Au5Ag6Sn (Immm), (001) surface, 18.4 Å film by HSE06 -> calculated band gap 0.00 eV
Ru₄Co₃Au₂ intermetallic (Fmm2) by LDA (remark: not the ground state) -> calculated band gap 0.00 eV
Ga₆Se₅S (Cm), 2D slab, thickness of 2 layers by HISS -> calculated band gap 2.80 eV
barium zinc bismuth antimonide (Ba₂ZnBiSb) (Cmc2₁) by HSE06 -> calculated band gap 0.52 eV
CoPd intermetallic (P6̄m2), (112̄0) facet, t_film = 5.3 Å by PBEsol -> calculated band gap 0.00 eV; vs lab value: bulk Pd0.5Co0.5 (alloy): band gap 0 eV (metallic, no gap)
CsPb2Cl5 (Immm), (100) surface, 4.3 Å film by HSEsol -> calculated band gap 4.54 eV; vs lab value: bulk CsPb2Cl5 (I4/mcm): optical gap 4.46 eV (powder, diffuse reflectance onset)
In3S4 (Cmmm) by r²SCAN-L -> calculated band gap 0.00 eV
NbCuAl intermetallic (I4mm), (110) facet, t_film = 4.1 Å by HSE06 -> calculated band gap 0.00 eV
barium gallium oxide (BaGa₂O₄) (Fd3̄m) by HSE06 -> calculated band gap 3.07 eV
SrLaCo intermetallic (Cmcm), (001) facet, t_film = 9.8 Å by vdW-DF2 -> calculated band gap 0.00 eV
AuAsTe(001) surface (C2/m), t_film = 11.8 Å by HSE06 -> calculated band gap 0.00 eV
hafnium copper telluride (Hf₆CuTe₂), film, in (101̄0) orientation,, with a thickness of about 13 Å, orientation given in the ordered crystal's own axes by HSE06 -> calculated band gap 0.00 eV
Ca2Pd2Au3 (C2/m), (001) surface, 6.4 Å film by r²SCAN -> calculated band gap 0.00 eV
Zr₃SiO(100) surface (Cmcm), t_film = 5.2 Å by PBEsol -> calculated band gap 0.00 eV
barium titanium oxide (BaTiO₃) (P2₁/m), (001) facet, t_film = 6.3 Å by HISS -> calculated band gap 5.83 eV; vs lab value: bulk BaTiO3 (tetragonal, P4mm): band gap 3.26 eV (298 K)
β-TeI, 2D slab, 1L by r²SCAN+D3(BJ) -> calculated band gap 1.33 eV; vs lab value: bulk TeI (β, C2/m): band gap 0.78 eV (single crystal, thermal gap from conductivity, electrical conductivity vs temperature)
Mg2HgSe2Te (Cmc21) by HSE06 -> calculated band gap 2.16 eV
Ca4H7F (P-43m) by r²SCAN0 -> calculated band gap 3.09 eV
CsO3Br (R3m), (11-20) surface, 9.7 Å film by HSE06 -> calculated band gap 6.16 eV
iron rhodium sulfide (FeRhS₄) (P2₁/c), (010) facet, t_film = 5.5 Å by HSE06 -> calculated band gap 0.00 eV
tin platinum selenide (SnPt₂Se₆) (P3̄1m) by HSE06+D3 -> calculated band gap 1.36 eV
strontium platinum germanide (SrPt₂Ge) (P6₃/mmc), (101̄0) facet, t_film = 11.3 Å by HSE06 -> calculated band gap 0.00 eV
yttrium scandium indium nitride (Y₃Sc₂InN₆) (C2/m) by HSE12 -> calculated band gap 2.02 eV
HgZnCd3STe4 (P1) by PBEsol -> calculated band gap 0.42 eV